monoclinic gadolinium orthosilicate (Gd2SiO5) (P21/c) / HSE06 hybrid DFT / calculated largest energy gap near the Fermi level 6.351 eV / calculated energy gap between occupied and unoccupied states 6.351 eV / maximum local spin moment 6.936 μ_B; vs experimental value: band gap = 5.95 eV (monoclinic, single crystal)
trigonal TiSnS2Se2 (P-3m1) / HSE06+D3(BJ) / calculated largest energy gap near the Fermi level 0.644 eV / calculated energy gap between occupied and unoccupied states 0.644 eV
monoclinic ordered Sn0.25Ge0.75Se0.25Te0.75 (Cm), neutral Te vacancy (VTe) (next to 4 Ge and 2 Sn), simulation box of 48 atoms / HSE06 hybrid DFT (remark: doubtful) / calculated largest energy gap near the Fermi level 0.256 eV
hexagonal La3CrAlS7 (P63), neutral native S interstitial (S_i), simulation box of 24 atoms / HSE06 hybrid DFT (remark: doubtful) / calculated largest energy gap near the Fermi level 1.654 eV
Cd2Si2PAs3 (C2), Ge substituting for P, 1 in 4 / CAM-B3LYP (remark: doubtful) / calculated largest energy gap near the Fermi level 2.849 eV
monoclinic ordered Ga1.5Al1.5NP2 (Pm), neutral antisite Ga on the Al sublattice (GaAl) (site 2 of 3), simulation box of 24 atoms / HSE06 hybrid DFT / calculated largest energy gap near the Fermi level 0.996 eV / calculated energy gap between occupied and unoccupied states 0.996 eV
orthorhombic AcBr2I (Cmcm), neutral Br vacancy (VBr), simulation box of 24 atoms / HSE06+D3(BJ) / calculated largest energy gap near the Fermi level 2.878 eV / calculated energy gap between occupied and unoccupied states 0.755 eV / total spin magnetic moment of the cell 1 μ_B / maximum local spin moment 0.095 μ_B
monoclinic ordered K0.4Li0.6I (C2/m), Zn at the Li position (ZnLi) (4-fold site), 1-in-9 replacement / B1WC / calculated largest energy gap near the Fermi level 2.299 eV / calculated energy gap between occupied and unoccupied states 1.251 eV / total spin magnetic moment of the cell 1 μ_B / maximum local spin moment 0.311 μ_B
tetragonal potassium monoferrite (KFeO2) (I-42d), Co at the Fe position (CoFe), 1-in-8 replacement / GW (G0W0 from HSE06) / calculated largest energy gap near the Fermi level 4.225 eV / calculated energy gap between occupied and unoccupied states 4.225 eV
triclinic In4Ga3PAs6 (P1), neutral antisite As on the Ga sublattice (AsGa) (site 2 of 3), simulation box of 28 atoms / HSE06 hybrid DFT / calculated largest energy gap near the Fermi level 0.344 eV / calculated energy gap between occupied and unoccupied states 0.344 eV
cubic Y2Ni2O7 (Fd-3m), P at the O position (PO) (next to 2 Ni), 1-in-28 replacement / r2SCAN meta-GGA / calculated largest energy gap near the Fermi level 0.309 eV / calculated energy gap between occupied and unoccupied states 0.309 eV
reidite (ZrSiO4) (I41/a), Br substituting for O, 1 in 16 / optPBE-vdW / calculated largest energy gap near the Fermi level 3.284 eV / calculated energy gap between occupied and unoccupied states 0.161 eV; vs experimental value: undoped ZrSiO4 (amorphous): band gap = 6.0 eV
monoclinic BeZnI4 (C2) / HSE06+D3 / calculated largest energy gap near the Fermi level 4.165 eV / calculated energy gap between occupied and unoccupied states 4.165 eV
trirutile magnesium ditantalate, Sb at the Mg position (SbMg), 1-in-4 replacement / r²SCAN+D3(BJ) / calculated largest energy gap near the Fermi level 1.597 eV / calculated energy gap between occupied and unoccupied states 0.000 eV; vs experimental value: undoped MgTa2O6 (P42/mnm): band gap = 4.28 eV (absorption edge in optical transmission)
rhombohedral SnGeBi2Te5 (R3m) / r²SCAN+rVV10 / calculated largest energy gap near the Fermi level 0.349 eV / calculated energy gap between occupied and unoccupied states 0.349 eV
InGaAl2N4 (P-42c), C substituting for N, 1 in 16 / HSE06 hybrid DFT (remark: doubtful: a hybrid seldom loses a moment, so this one has probably kept a false state from its start) / calculated largest energy gap near the Fermi level 2.084 eV / calculated energy gap between occupied and unoccupied states 0.000 eV / total spin magnetic moment of the cell 0.000 μ_B / maximum local spin moment 0.000 μ_B